compound, space group, case, method, remark, result, measured
A-type Lu2O3, -, -, PBE, -, bulk modulus B 156 GPa, Lu2O3 (Ia-3): bulk modulus = 139 GPa (293 K)
orthorhombic TiO2, "C222_1, #20", -, PBE, -, "volumetric mass density 1.794 g/cm3; mean nearest-neighbor separation 1.817 Å; a 5.938 Å; length of lattice vector b 10.29 Å; c lattice constant 9.683 Å; ⟨d_NN⟩ (Ti site, 4-fold coordination) 1.817 Å", TiO2 (phase not stated): density = 4.25 g/cm³ (theoretical density)
cubic SnTe, -, (001) plane strained biaxially by +2%, PBEsol, -, strain energy 9.665 meV atom⁻¹; avg. in-plane stress (+ = tension) 2.550 GPa, -
tetragonal Eu3SrF4Br4, "P4mm, #99", -, PBE+U, -, net magnetization 1.8 μB/atom, -
AlVRe2, F-43m, -, PBEsol, -, calculated energy band gap 0.0 eV, -
CaCl2, -, sheet, PBEsol, -, effective mass of electrons 0.95 m_0, -
WTi2, I4/mmm, -, PBE, -, average DOS within approximately ±0.2 eV of the Fermi level 1.701 states/eV per atom; average v_F 2.747 10⁵ m/s, -
body-centered cubic Ta, -, at a pressure of 2 GPa, r2SCAN, -, V/N 18 Å³ per atom, Ta (Im-3m) at ambient pressure: volume = 18.01 Å³/atom (diffraction)
rhombohedral MnHgSe2, "R3m, #160", -, PBE, not the ground state, "volumetric mass density 6.131 g/cm3; mean nearest-neighbor separation 2.583 Å; a 4.314 Å; c lattice constant 20.84 Å; ⟨d_NN⟩ (Hg site, 4-fold coordination) 2.694 Å", -
Ba2BiNbO6, P4/mmm, -, PBE, -, "volumetric mass density 6.868 g/cm3; mean nearest-neighbor separation 2.271 Å; a 4.333 Å; c lattice constant 8.660 Å; ⟨d_NN⟩ (Bi site, 6-fold coordination) 2.245 Å", -
zinc-blende InP, F-43m, -, GW (G0W0@LDA), -, calculated energy band gap 1.0 eV, "band gap = 1.29 eV (zincblende, 300 K)"
cinnabar CdTe, "P3_121, #152", cell parameters taken from HgTe, PBEsol, -, second-order elastic constant C44 19.80 GPa; Poisson's ratio (Voigt–Reuss–Hill average) 0.286; longitudinal wave velocity of the polycrystalline aggregate 2.953 km/s; polycrystalline transverse sound velocity 1.617 km/s; θ_D from the mean sound velocity 172.9 K, "unstrained CdTe (F-43m): Poisson's ratio = 0.4, longitudinal speed of sound = 3.08 km/s, Debye temperature = 162 K; unstrained CdTe (zincblende, F-43m): transverse speed of sound = 1.7 km/s (300 K)"
monoclinic HfZrN2O, "Cm, #8", (010) plane strained biaxially by +4.5%, LDA, -, effective mass of electrons 2.43 m_0, -
orthorhombic Ni3Zn3GaSb, "Amm2, #38", -, PBEsol, -, V/N 13 Å³ per atom, -
wurtzite AlN, P63mc, -, PBE, without LO-TO splitting, highest optical phonon frequency at Γ 705 1/cm, "AlN (F-43m): highest zone-centre phonon = 646 cm⁻¹ (film, infrared spectroscopic ellipsometry)"
cubic Na6Se2O8FCl, "Fm-3m, #225", -, HSE06, -, calculated energy band gap 5.8 eV, -
tetragonal SrLaGaO4, "I4mm, #107", (110) plane strained biaxially by +0.75%, PBEsol, -, a 3.843 Å; c lattice constant 12.57 Å; volumetric mass density 6.443 g/cm3; mean nearest-neighbor separation 2.113 Å; minimum distance from La to its nearest neighbors 2.381 Å; largest La–ligand distance in the first coordination shell 2.753 Å, "unstrained SrLaGaO4 (K2NiF4 type, I4/mmm): density = 6.388 g/cm³"
CoSnO3, R-3, -, PBE, not the ground state; doubtful, average DOS within approximately ±0.2 eV of the Fermi level 0.060 states/eV per atom, -
Cr3Ir, Pm-3n, -1.6% uniaxial strain along [110], PET-OMAD-S (machine-learned potential), -, strain energy 2.331 meV atom⁻¹; uniaxial stress (tension positive) -3.873 GPa, -
tetragonal Mn3Co6Ga2Si, "I4/mmm, #139", "ε_biax = +1% in the (001) plane, all other strains zero", PBEsol, -, mean nearest-neighbor separation 2.428 Å; minimum distance from Ga to its nearest neighbors 2.453 Å; largest Ga–ligand distance in the first coordination shell 2.474 Å, -
Mo3Re7, P3m1, -, PBEsol, -, average DOS within approximately ±0.2 eV of the Fermi level 0.983 states/eV per atom, -
cubic NbC, -, (001) plane strained biaxially by +1.6%, MEAM (force field), -, strain energy 10.38 meV atom⁻¹; avg. in-plane stress (+ = tension) 8.474 GPa, -
Ti2Co2GeSi, P-6, +1.5% uniaxial strain along [0001], r2SCAN, -, average DOS within approximately ±0.4 eV of the Fermi level 0.658 states/eV per atom; strain energy 1.752 meV atom⁻¹; uniaxial stress (tension positive) 3.220 GPa, -
cubic NaH, "Fm-3m, #225", (001) plane strained biaxially by -1.5%, GLLB-SC, -, calculated energy band gap 7.9 eV, -
monoclinic B3Al2Sb5, "C2, #5", -, r2SCAN, -, volumetric mass density 5.174 g/cm3; mean nearest-neighbor separation 2.376 Å; a 12.41 Å; length of lattice vector b 5.657 Å; c lattice constant 8.825 Å; conventional unit-cell parameter β 133.9 deg, -
orthorhombic KCo4SbO7, "Cmc2_1, #36", -, PBE+U, -, a 6.203 Å; length of lattice vector b 10.73 Å; c lattice constant 10.08 Å, -
anatase HfO2, "I4_1/amd, #141", "ε_biax = -3% in the (001) plane, all other strains zero", PBE, -, total (electronic + ionic) dielectric constant 11, unstrained HfO2 (phase not stated): static permittivity = 25 (298 K)
monoclinic In5AlP6, "Pm, #6", -, WC, doubtful: it includes the strain energy of another functional's geometry, ΔE_f -0.3 eV atom⁻¹, -
hexagonal NbN, "P-62m, #189", -, LDA, doubtful: it includes the strain energy of another functional's geometry, ΔE_f -1.7 eV atom⁻¹, NbN (phase not stated): formation enthalpy = -59 kcal/mol (298 K)
monoclinic VW2MoSi8, "P2/m, #10", -, SCAN, -, average DOS within approximately ±0.4 eV of the Fermi level 0.239 states/eV per atom, -
tetragonal HfZr3O8, "P-4m2, #115", -, PBE, -, V/N 12 Å³ per atom, -
orthorhombic Ti4VN5, "Immm, #71", -, rev-vdW-DF2, -, average DOS within approximately ±0.2 eV of the Fermi level 0.507 states/eV per atom, -